Within PET-OMAD-S (machine-learned potential), MgHfBi2 (space group No. 166) (remark: without LO-TO splitting) is found to have a highest zone-center phonon of 175 cm-1. Au8S (space group No. 71) was studied in DFT (PBEsol), where its volume equals 18.7 Å³/atom. ordered ZnS0.5Se0.5 (space group No. 160) was studied in r2SCAN meta-GGA, where its theoretical smallest direct gap equals 2.094 eV. Within DFT (PBE), ordered In0.75Ga0.25Sb0.25As0.75 (space group No. 6) (-0.75% (001) biaxial strain) is found to have a volume of 29.4 Å³/atom. Within DFT (PBEsol), a 2D slab of MoSSe (-0.75% in-plane uniaxial strain perpendicular to the shortest lattice vector) (remark: doubtful) is found to have an electron affinity of 4.33 eV. Within DFT (PBEsol), LiBiO3 (space group R3c) is found to have a density of 7.531 g/cm³, a mean distance to the nearest neighbour of 2.027 Å, a lattice constant a of 5.324 Å, a lattice constant c of 14.23 Å and a mean distance from the Bi site to its 6 nearest neighbours of 2.126 Å. Within rev-vdW-DF2, ordered W0.25Mo0.75Se1.5Te0.5 (space group No. 156) is found to have a lattice constant a of 3.359 Å, a lattice constant c of 26.62 Å, a density of 7.664 g/cm³ and a mean distance to the nearest neighbour of 2.577 Å. Ga6AlN7 (space group No. 12) was studied in DFT (PBE) (remark: doubtful), where its electron effective mass equals 0.24 m_e. Within GFN1-xTB (tight binding), SiC (space group No. 156) (+2.4% (10-10) biaxial strain) is found to have an energy relative to the unstrained cell of 17.77 meV/atom and a mean in-plane stress, positive in tension of 10.17 GPa. Within r2SCAN meta-GGA, Cd2MgSSe2 (space group No. 119) is found to have an electron effective mass of 0.17 m_e. Co2PdPtCu4 (space group P4mm) (-0.75% biaxial strain in the (001) plane) was studied in DFT (PBE), where its strain normal to the (001) plane equals 1.127 %. BiSbSe2Te (space group R3m) (+1.5% biaxial strain in the (0001) plane) was studied in PET-OMat-S+D3(BJ) (machine-learned potential), where its energy relative to the unstrained cell equals 2.411 meV/atom and its mean in-plane stress, positive in tension equals 0.872 GPa. Within DFT (PBEsol), ordered PbS0.2Te0.8 (space group No. 139) (P = 4.5 GPa) (remark: doubtful: the gap is so narrow that the bands may be crossed or inverted) is found to have a theoretical band gap of 0.05 eV. ilmenite NaNbO3 was studied in HSE06@PBE, where its theoretical smallest direct gap equals 6.049 eV. As measured, NaNbO3 (Pbcm) has a smallest direct gap of 4.45 eV (295 K, spectroscopic ellipsometry). Within DFT (PBEsol), ordered Ba0.5Ca0.5SnO3 (space group No. 123) is found to have an electron effective mass of 0.19 m_e. Within DFT (PBEsol), MoCr3 (space group No. 65) (+3% strain along [010], no Poisson relaxation) is found to have a theoretical band gap of 0.00 eV. Within DFT-LDA, ordered Ge0.25Si0.75 (space group No. 160) (-1% (0001) biaxial strain) is found to have a lowest optical phonon at the zone centre (negative if imaginary) of 94.26 cm⁻¹. Within DFT (PBE), NaTi2O3 (space group No. 164) (ε_[11-20] = -2.4%, uniaxial) is found to have a lattice constant a of 3.060 Å, a lattice constant c of 7.845 Å, a density of 4.427 g/cm³, a mean distance to the nearest neighbour of 2.135 Å, a shortest distance from Ti to its first shell of neighbours of 2.085 Å and a longest distance from Ti to its first shell of neighbours of 2.112 Å. CaFe2O4-type CaCo2O4 (+1% strain along [100], no Poisson relaxation) was studied in r2SCAN meta-GGA, where its energy relative to the unstrained cell equals 0.865 meV/atom and its uniaxial stress, positive in tension equals 3.453 GPa. Within PBE+U, BaCr2O4 (space group No. 31) is found to have a magnetic moment of 0.00 μB/atom. Within PBE0@PBE, InAl2N3 (space group No. 8) (-2.4% (010) biaxial strain) is found to have a theoretical band gap of 3.77 eV. Within DFT (PBE), Sr2RuNbO6 (space group No. 123) (P = 1.5 GPa) is found to have a volume of 12.9 Å³/atom. Within DFT (PBEsol), ordered Cd0.5Hg0.5S0.5Te0.5 (space group No. 160) (P = 1 GPa) is found to have a lowest optical phonon at the zone centre (negative if imaginary) of 21.50 cm⁻¹. La3Fe5SnO14 (space group No. 150) was studied in PBE+U, where its formation energy equals -2.47 eV/atom.